formula, space group, case, measured, method, calculated lowest direct band-gap energy E_dir [eV]
KNaH2Te2, Pm, +2.4% uniaxial strain along [010], -, GW (G0W0 from PBE), 3.739
Sc3GaN4, P4/mmm, +1.2% shear strain between [100] and [001], -, r²SCAN, 0.615
CaCdO2, P4/mmm, -, "Cd0.5Ca0.5O (alloy, Fm-3m): optical gap = 2.83 eV", rSCAN, 1.779
Sc5AlN6, R32, -, -, PBEsol, 1.556
19H-SiC, -, +1.5% [0001] uniaxial strain, "unstrained SiC (3C, F-43m): smallest direct gap = 6.0 eV (298 K)", PBEsol, 2.968
Cs4CdAsP, R3m, -, -, r²SCAN, 1.212
Mg8S7Se, P3m1, +1% uniaxial strain along [0001], -, r²SCAN, 3.374
Al3GaSb2As2, Fmm2, -, -, GW (G0W0 from PBEsol), 0.998
MgPbSSe, R3m, -2.4% isotropic strain within the (11-20) plane, -, PBEsol, 0.907
In2GaAlSb4, Pmm2, -1% biaxial strain in the (001) plane, -, revTPSS, 0.324
rock-salt BaS, Fm-3m, "+1.5% biaxial strain in the (001) plane, other dimensions held", "unstrained BaS (NaCl type, Fm-3m): smallest direct gap = 3.94 eV (single crystal, 2 K, direct gap at X point)", GW (G0W0 from LDA), 3.751
NaScHf2O6, I-42m, -, -, PBEsol, 3.177